DFT results

According to PET-OMat-S (machine-learned potential), Sr2Cu2SiGe (Pmm2) has a bulk modulus of 50 GPa.
According to DFT (r2SCAN), Al1 P3 Sc2 (P-6m2) (at 5 GPa) has a density of states within about 0.2 eV of the Fermi level of 0.159 states/eV per atom.
At the SevenNet-l3i5 (machine-learned potential) level, ZnCdW2O8 (P2) (+0.8% uniaxial strain along [100]) shows a volume of 12.5 Å³/atom.
According to SevenNet-0 (machine-learned potential), Ca2 O1 S1 (P4/mmm) has a bulk modulus of 67 GPa.
Experimentally, Ta (P-421m) has a volume of 18.41 Å³/atom (diffraction). According to DFT (PBE), omega-Ta has a volume of 18.7 Å³/atom.
According to DFT (PBE), O6 Si2 Ti1 (C222) (biaxial ε∥ = -3%, (001) plane) has a volume of 15.6 Å³/atom.
At the PBE+D4 level, Au1 Cu2 I3 (P3m1) (+1.2% [11-20] uniaxial strain) shows a mean electron mass of 0.10 m_e.
According to DFT (PBEsol), Nb1 Si4 Ti1 (Amm2) has an energy of formation of -0.59 eV/atom.
According to DFT (PBEsol), Cd1 O3 Zn2 (I-4m2) has a volume of 13.2 Å³/atom.
At the PET-MAD-S 1.6+D3(BJ) (machine-learned potential) level, Ba1 O1 (P4/nmm) shows a volume of 19.8 Å³/atom.
At the DFT (PBE) level, Al10 Ba10 Bi1 In1 (Pmm2) shows a density of states within about 0.4 eV of the Fermi level of 0.529 states/eV per atom.
At the DFT (PBE) level, Al3 La1 Ni1 (I4mm) shows a lowest optical phonon at the zone centre (negative if imaginary) of 98.26 cm⁻¹.
According to rSCAN, Mg3ZnO4 (P-6m2) (remark: doubtful: it includes the strain energy of another functional's geometry) has an energy of formation of -2.59 eV/atom.
At the rVV10 level, Al2 Ge2 Te5 (P-3m1) shows a volume of 28.3 Å³/atom.
At the PBEsol+SOC level, ordered CdS0.5Se0.5 (P4/mmm) (+1.6% [001] uniaxial strain) (remark: without LO-TO splitting) shows a top optical phonon of 185 cm-1.
At the LDA (VWN) level, purple plague (AuAl2) (Fm-3m) shows a density of states within about 0.2 eV of the Fermi level of 0.307 states/eV per atom and a mean Fermi velocity of 10.90 10⁵ m/s.
According to GLLB-SC, ordered Sn0.125Si0.875C (P3m1) has a mean electron mass of 0.40 m_e.
In the lab, SnTiO3 (R-3) shows a bulk modulus of 23 GPa (synchrotron powder diffraction in a diamond anvil cell to 19 GPa). According to MACE-MPA-0 (machine-learned potential), cubic SnTiO3 (Pm-3m) has a bulk modulus of 187 GPa.
According to PBE+D3(BJ)+SOC, C1 Ga2 S1 (R3m) has a mean electron mass of 0.32 m_e.
According to MACE-MPA-0 (machine-learned potential), C1 N5 Nb5 Zr1 (P4mm) (-1.6% [001] uniaxial strain) has a volume of 11.3 Å³/atom.
Measurements on I1 Nb2 Se8 (I422) find a = 9.515, c = 12.8 Å ((TaSe4)2I type, single crystal, X-ray diffraction). According to DFT (PBE), I1 Nb2 Se8 (I422) has a density of 5.038 g/cm³, a mean distance to the nearest neighbour of 2.534 Å, a lattice constant a of 9.798 Å, a lattice constant c of 12.97 Å and a mean distance from the Nb site to its 8 nearest neighbours of 2.673 Å.
According to DFT (r2SCAN), BaZnAsF (P4/nmm) (-1.6% uniaxial strain along [100]) has an energy relative to the unstrained cell of 1.653 meV/atom and a uniaxial stress, positive in tension of -1.565 GPa.
At the PET-OMat-S (machine-learned potential) level, cubic InN (-2% [111] uniaxial strain) shows a lowest optical phonon at the zone centre (negative if imaginary) of 440.2 cm⁻¹.
According to DFT (r2SCAN), Ge1 Na6 O1 (P-6m2) (remark: doubtful: it includes the strain energy of another functional's geometry) has an energy of formation of -0.31 eV/atom.
At the DFT (PBEsol) level, As4 Ge2 Sr3 (P2_1/c) (biaxial ε∥ = -1%, (001) plane) shows an energy relative to the unstrained cell of 1.342 meV/atom and a mean in-plane stress, positive in tension of -0.777 GPa.
At the rev-vdW-DF2 level, I4 S1 Se1 (Cmmm) shows a lattice constant a of 10.96 Å, a lattice constant b of 11.07 Å, a lattice constant c of 3.832 Å, a density of 4.418 g/cm³, a mean distance to the nearest neighbour of 2.774 Å and a shortest distance from I to its first shell of neighbours of 2.729 Å.
At the DFT (LDA) level, ordered Hf0.25Zr0.75O2 (Pm) (biaxial ε∥ = -1.2%, (001) plane) (remark: doubtful) shows a mean electron mass of 1.88 m_e.
At the DFT (PBEsol) level, Hf1 Si1 W1 (F-43m) shows a density of states within about 0.2 eV of the Fermi level of 0.875 states/eV per atom, a mean Fermi velocity of 2.150 10⁵ m/s, an elastic constant C11 of 150.1 GPa, an elastic constant C12 of 129.3 GPa and an elastic constant C44 of -10.08 GPa.
When BaZrO3 (Pm-3m) is measured, the formation enthalpy is -1780 kJ/mol (298 K, Barin's thermochemical tables). According to RPBE, cubic perovskite BaZrO3 has an energy of formation of -3.33 eV/atom.
At the DFT (PBEsol) level, Cs1 I6 Pt1 Rb1 (F-43m) (remark: doubtful) shows a hole mass (harmonic mean over directions) of 0.741 m_e.
According to DFT (PBE), C1 S1 Sc2 (P3m1) (biaxially strained by -2.25% in the (0001) plane, cell otherwise fixed) has an energy relative to the unstrained cell of 11.75 meV/atom and a mean in-plane stress, positive in tension of -4.099 GPa.
According to DFT (PBEsol), Al3 As1 P2 (P3m1) (keeping the Ga3P2As lattice) has a mean distance to the nearest neighbour of 2.371 Å and a mean distance from the Al site to its 4 nearest neighbours of 2.387 Å.